Within PBE+D3(BJ), a two-dimensional crystal of monoclinic Hf3TaSe8 (C2/m, #12) (thickness of 2 layers) is found to have a cleavage energy of 0.49 J/m².
Within vdW-DF2, the (11-20) surface of rhombohedral InGaZnO4 (R3m, #160) (film thickness 8.3 Å) is found to have an ionization potential of 6.41 eV.
The (11-20) surface of trigonal Ge4Si3C (P3m1, #156) (film thickness 5.7 Å) was studied in PW91, where its work function equals 4.75 eV.
Within PBEsol, the (100) surface of orthorhombic BiNbTe4 (Pmn21, #31) (film thickness 5.7 Å) is found to have a surface energy of 0.39 J/m².
The (11-20) surface of trigonal In2AlAs3 (P3m1, #156) (film thickness 6.4 Å) was studied in LDA (remark: doubtful: it includes the strain energy of another functional's geometry), where its surface energy equals 0.72 J/m².
Within rSCAN, cubic ZnS is found to have a volume of 19.5 Å³ per atom. In the lab, it shows a volume of 19.84 Å³/atom (diffraction).
Within PBE+D3(BJ), the (001) surface of rutile GeO2 (film thickness 8.7 Å) is found to have a calculated band gap of 0.44 eV. Experimentally, bulk GeO2 (rutile, P42/mnm) has a band gap of 4.6 eV.
orthorhombic Ga3PAs2 (Imm2, #44) was studied in PBEsol, where its volume equals 21.8 Å³ per atom.
Within PBEsol, the (010) surface of orthorhombic TiSi (Cmmm, #65) (film thickness 22.7 Å) is found to have a mean distance to the nearest neighbour of 2.616 Å, a distance between the film's outermost nuclei of 20.72 Å and a shortest distance between two atoms of 2.615 Å.
The (11-20) surface of hexagonal CoAg (P-6m2, #187) (film thickness 9.3 Å) was studied in PBE, where its density of states within about 0.2 eV of the Fermi level equals 1.149 states/eV per atom and its largest spin moment on one atom equals 1.862 μB.
A substitutional Te impurity at the Cl site in a sheet of PbCl2 (doped with 12.5% tellurium) was studied in PBEsol, where its net spin moment of the cell equals 1 μB and its largest spin moment on one atom equals 0.266 μB.
Within PET-OMat-S (machine-learned potential), monoclinic CoNi4 (C2/m, #12) is found to have a bulk modulus of 198 GPa.
Within LDA, cubic FeNi3 (Fm-3m, #225) is found to have a net magnetic moment of 1.08 μB per atom. As measured, FeNi3 (Cu3Au type, Pm-3m) has a saturation moment per atom of 1.2 μB (0 K, ordered state).
Within PBE, a neutral Al-site vacancy in orthorhombic Ba3Al2Si2 (Immm, #71) (calculated in a cell of 35 atoms) is found to have a density of states within about 0.4 eV of the Fermi level of 0.545 states/eV per atom.
The (11-20) surface of wurtzite CuCl (P63mc, #186) (film thickness 5.7 Å) was studied in PBE, where its electron affinity equals 3.46 eV.
monoclinic Al4PAsSb2 (Pm, #6) was studied in PET-OMat-S+D3(BJ) (machine-learned potential), where its volume equals 25.0 Å³ per atom.
Within PBEsol, the (11-20) surface of rhombohedral Al2O3 (R-3, #148) (film thickness 4.8 Å) is found to have a surface energy of 1.64 J/m². When Al2O3 (phase not stated) is measured, the mean surface energy is 0.905 J/m² (face).
hexagonal HfZnGa (P-62m, #189) was studied in LDA, where its density of states within about 0.4 eV of the Fermi level equals 0.382 states/eV per atom.
Within PBE, monoclinic ScIn2Al2GaN6 (Cm, #8) is found to have a volume of 13.2 Å³ per atom.
Within MACE-MPA-0 (machine-learned potential), orthorhombic Pd3Ru2PtSi3 (Amm2, #38) is found to have a formation energy of -0.55 eV per atom.
Within rSCAN, a two-dimensional crystal of orthorhombic NbMoSe4 (Pmma, #51) (thickness 1 layer) (remark: doubtful: it includes the strain energy of another functional's geometry) is found to have a formation energy of -0.85 eV per atom.
Within PBEsol, the (10-10) surface of NiAs-type CrTe (P63/mmc) (14.0 Å film) is found to have a surface energy of 0.61 J/m².
The (010) surface of orthorhombic TaTiSi2 (Pmc21, #26) (film thickness 5.0 Å) was studied in PET-OMat-S (machine-learned potential), where its surface energy equals 2.42 J/m².
cubic Eu3Sb5O12 (I-43m, #217) was studied in PBEsol, where its largest spin moment on one atom equals 6.008 μB.
Within PBE, the (11-20) surface of rhombohedral Sb (film thickness 8.8 Å) is found to have a surface energy of 0.32 J/m².
Within r2SCAN, the (001) surface of tetragonal SeS (P4/mmm, #123) (film thickness 13.7 Å) (remark: doubtful: it includes the strain energy of another functional's geometry) is found to have a surface energy of 0.08 J/m².
A substitutional Sn impurity at the Ti site in α-TiCl3 (R-3, #148) (doped with 25% tin) was studied in HSE06, where its net spin moment of the cell equals 2 μB and its largest spin moment on one atom equals 0.902 μB.
tetragonal In2SbP (P-4m2, #115) was studied in revTPSS, where its energy of mixing from InP and InSb in the F-43m structure equals 47.16 meV/atom.
Within PET-OMAD-S (machine-learned potential), Y2ScIn3AlGaN8 (Cm) is found to have a volume of 11.9 Å³ per atom.
The (100) surface of orthorhombic TaWO4 (Cmmm, #65) (film thickness 10.5 Å) was studied in PBE, where its work function equals 4.13 eV.
A two-dimensional crystal of monoclinic In4TeSeS2 (Pm, #6) (thickness 1 layer) was studied in HSE06@PBE (remark: doubtful), where its electron affinity equals 4.36 eV.
Within PBEsol, Cs5KTe2H2 (I4/mmm) is found to have a bulk modulus of 14 GPa.